DFT results

demicheleite-(I) (bismuth sulfoiodide) was studied in r2SCAN+D4, where its hole effective mass mh* harmonically averaged over directions equals 1.070 mₑ.
CsLi₂Cl₃ (P4̄m2) was studied in PBEsol, where its K0 equals 23 GPa.
In experiments on YPo (Fm-3m), the volume is 30.53 Å³/atom (diffraction). Within HSE06, YPo (P6₃/mmc) is found to have a cell volume per atom of 31.5 Å3/atom.
Within BLYP, Ni5Cu (P-6m2) is found to have a D(E) averaged from about 0.2 eV below to about 0.2 eV above EF of 1.646 states/eV per atom, a spin polarization near the Fermi level of -78.64 % and a maximum site-projected spin moment of 0.643 μB.
In experiments on C8H6S2 (P21/c), the volume is 11.00 Å³/atom (100 K, diffraction). C8H6S2 (P21/c) was studied in r2SCAN+D3(BJ), where its cell volume per atom equals 11.4 Å3/atom.
Si₅S₆ (C2/m) (+1.6% strain applied along the [100] axis) was studied in r2SCAN-L, where its D(E) averaged from about 0.4 eV below to about 0.4 eV above EF equals 0.298 states/eV per atom.
Within MVS, Mn₇CuN₂ (P4/mmm) is found to have a magnetic moment per atom of 2.51 μB per atom.
Within PBEsol, SbIr₇ (Fm3̄m) is found to have a D(E) averaged from about 0.4 eV below to about 0.4 eV above EF of 0.744 states/eV per atom, a Voigt–Reuss–Hill shear modulus of 179.4 GPa, an E_Hill of 456.8 GPa, a C11 of 518.3 GPa, a C12 of 243.5 GPa and a C44 of 212.8 GPa.
AuVSe₂ (R3̄m) (P = 15 GPa) was studied in PBEsol+DMFT, where its largest persistent d-electron local moment in the paramagnet equals 0.274 μB, its maximum instantaneous local moment of a d shell equals 1.884 μB and its mass enhancement factor equals 1.301.
Within r²SCAN, Zr₄Ir₂Co (R3̄m) (P = 8 GPa) is found to have a D(E) averaged from about 0.2 eV below to about 0.2 eV above EF of 0.518 states/eV per atom, a spin polarization near the Fermi level of 29.10 % and a maximum site-projected spin moment of 1.490 μB.
CsOsBr₆ (R3̄m) (P = 1 GPa) was studied in MACE-MPA-0 (machine-learned potential), where its cell volume per atom equals 35.7 Å3/atom.
Within HLE16, Sn₂ZnO₃ (P2₁/m) is found to have an effective mass of electrons of 0.65 mₑ.
Within HSE06, Nb₂Co₂SiGe (P4̄m2) (-1.2% strain applied along the [001] axis) is found to have a lattice parameter a of 3.972 angstrom, a length of lattice vector c of 5.533 angstrom, a mass per unit volume of 7.692 g/cm³, a mean nearest-neighbour distance of 2.415 angstrom, a shortest Co–X distance (X in the first shell) of 2.405 angstrom and a d_max from Co to its first coordination shell of 2.435 angstrom.
Au₂SiO₃ (P2₁/m) was studied in GAM, where its hole effective mass mh* harmonically averaged over directions equals 1.485 mₑ.
Within PET-OMAD-S (machine-learned potential), TaVSi₂As₂ (P4mm) (ε_biax = +3.6% in the (110) plane) is found to have a cell volume per atom of 15.9 Å3/atom.
Ir₈Ni (I4/mmm) (+1.5% strain applied along the [100] axis) was studied in PBEsol, where its cell volume per atom equals 13.8 Å3/atom.